Computed values

We ran hybrid DFT (HSE06) on zhangpeishanite (barium fluoride chloride) and found that its isotropic modulus of rigidity is 19.4 GPa, its E_iso is 50.6 GPa, its Poisson coefficient ν in the isotropic approximation is 0.305, its elastic stiffness coefficient c11 is 72.3 GPa, its elastic stiffness coefficient c12 is 23.4 GPa and its elastic stiffness coefficient c13 is 34.3 GPa. In the lab, it shows a C11 of 71.9 GPa (sound velocities), a C12 of 28.2 GPa (sound velocities) and a C13 of 31.9 GPa (sound velocities).

We ran revPBE+D3 on Ca2CuO3 in Immm (remark: in its own antiferromagnetic order) and found that its magnetization M is 0.0 μB per atom.

When CrCl2 in Pnnm is calculated with MS2, the calculated direct gap E_g^dir is 1.86 eV.

When FeGa3 in P42/mnm (on the r2SCAN structure) is calculated with RPA, the formation energy from the elements is -0.2 eV atom⁻¹. Measurements on it find a formation enthalpy of -99.2 kJ/mol (powder, 298 K, direct synthesis calorimetry).

When In₃Gd in Pm3̄m, No. 221 is calculated with revPBE+D3, the μ_spin(Gd) is 7.01 Bohr magnetons.

When V₂NaO₄ in C2/c, No. 15 is calculated with vdW-DF3-opt2, the μ_spin(V) is 0.68 Bohr magnetons.

When barium manganese trioxide in P6₃mc, No. 186 (after r2SCAN+U structural relaxation) is calculated with G0W0@HSE06, the calculated direct gap E_g^dir is 4.63 eV.

We ran r2SCAN+D4 on tricobalt tetraoxide in Fd3̄m, No. 227 (remark: in its own antiferromagnetic order) and found that its magnetization M is 0.0 μB per atom.

When Ti₅Sr₂Ba₃O₁₅ in C2/m, No. 12 is calculated with DFT (LDA), the mean atomic volume is 12 Å³ per atom.

When zinc-blende CdTe in F-43m is calculated with OFR2, the compression modulus is 42 GPa. Experimentally, it has a bulk modulus of 42 GPa (zincblende, powder, high-pressure XRD).

When InCl3 in C2/m is calculated with rVV10, the lattice constant a is 6.498 Å, the b-axis lattice constant is 11.234 Å, the c lattice constant is 6.244 Å and the β is 109.92 °. In experiments on it, a = 6.415, b = 11.09, c = 6.292 Å (229.99 K, X-ray diffraction, on the paper's own axes).

When In₂Na₂SiS₆ in Cc, No. 9 is calculated with DFT (r2SCAN), the formation energy from the elements is -1.0 eV atom⁻¹.

When InSmBa₂Se₅ in Cmc2₁, No. 36 is calculated with optB88-vdW, the mean atomic volume is 31 Å³ per atom. As measured, it has a volume of 29.67 Å³/atom (153 K, diffraction).

We ran PBE+D3 on alpha-BiBO and found that its mean atomic volume is 12 Å³ per atom. Experiment gives it a volume of 11.13 Å³/atom (diffraction).

We ran GLLB-SC on dipotassium sulfide in Fm3̄m, No. 225 (geometry optimized at the r²SCAN+rVV10 level) and found that its calculated bandgap is 6.1 eV.

When HgTlCl₃ in Pnma, No. 62 is calculated with hybrid DFT (HSE06), the formation energy from the elements is -0.9 eV atom⁻¹.

When beryllium aluminum oxide in Pnma, No. 62 is calculated with SCAN, the calculated direct gap E_g^dir is 7.40 eV. When it is measured, the band gap is 9.0 eV (single crystal, 300 K, estimate from VUV reflection and luminescence excitation spectra).

We ran SCAN on zinc orthosilicate-I and found that its mean atomic volume is 12 Å³ per atom. As measured, it has a volume of 12.52 Å³/atom (diffraction).

When zinc(II) selenide is calculated with DFT (LDA), the compression modulus is 72 GPa. When it is measured, the bulk modulus is 62.4 GPa (zincblende).

We ran DD-r2SCANH with spin-orbit coupling on cubic boron monoarsenide (structure relaxed at the r²SCAN level) and found that its calculated bandgap is 1.8 eV. Experiment gives it a band gap of 1.81 eV (cubic).

We ran rVV10 on rock-salt TiN in Fm-3m (remark: the same as its TO mode, since it is a metal in this method) and found that its longitudinal-optical (LO) phonon frequency at the Brillouin zone center is 496 1/cm.

We ran DFT (r2SCAN) on zinc indium telluride in I4̄, No. 82 and found that its mean atomic volume is 34 Å³ per atom.

When Mg₇Si₄O₁₆H₂ in C2, No. 5 is calculated with DFT (PBE), the mean atomic volume is 10 Å³ per atom. As measured, Mg7Si4O16H2 (Pmma) has a volume of 9.28 Å³/atom (diffraction).

When xenotime-type scandium orthophosphate is calculated with B3LYP (remark: without LO-TO splitting), the top zone-centre optical mode is 1069 1/cm.

We ran hybrid DFT (HSE06) on Mo₁₀Ag₆O₃₃ in P1̄, No. 2 (remark: it relaxed far from the starting structure) and found that its lattice constant a is 7.542 Å, its b-axis lattice constant is 8.530 Å, its c lattice constant is 11.592 Å, its α is 87.88 °, its β is 76.45 ° and its interaxial angle gamma is 76.84 °.

We ran DFT (PBE) on 6H-ZnBa₃Sb₂O₉ and found that its formation energy from the elements is -2.0 eV atom⁻¹.

When CePO4 in P21/c is calculated with DFT (r2SCAN), the magnetization M is 0.2 μB per atom.

We ran optB86b-vdW on silver aluminium telluride in I4̄2d, No. 122 and found that its mean atomic volume is 31 Å³ per atom. In experiments on it, the volume is 29.31 Å³/atom (diffraction).

We ran optB86b-vdW on strontium iron arsenide in I4/mmm, No. 139 and found that its μ_spin(Fe) is 1.65 Bohr magnetons. Experimentally, it has an ordered moment of 0.94 μB (for Fe).

When rocksalt chromium mononitride in Fm3̄m, No. 225 is calculated with revPBE+D3, the mean atomic volume is 8 Å³ per atom. Experimentally, it has a volume of 8.92 Å³/atom (diffraction).

We ran vdW-DF3-opt2 on cubic trihafnium tetranitride in I4̄3d, No. 220 and found that its formation energy from the elements is -1.8 eV atom⁻¹.

When erbium ferrite in Pnma, No. 62 is calculated with hybrid DFT (HSE06), the lattice constant a is 5.558 Å, the b-axis lattice constant is 7.578 Å and the c lattice constant is 5.228 Å. Experiment gives it a = 5.582, b = 7.591, c = 5.263 Å (diffraction, on the paper's own axes).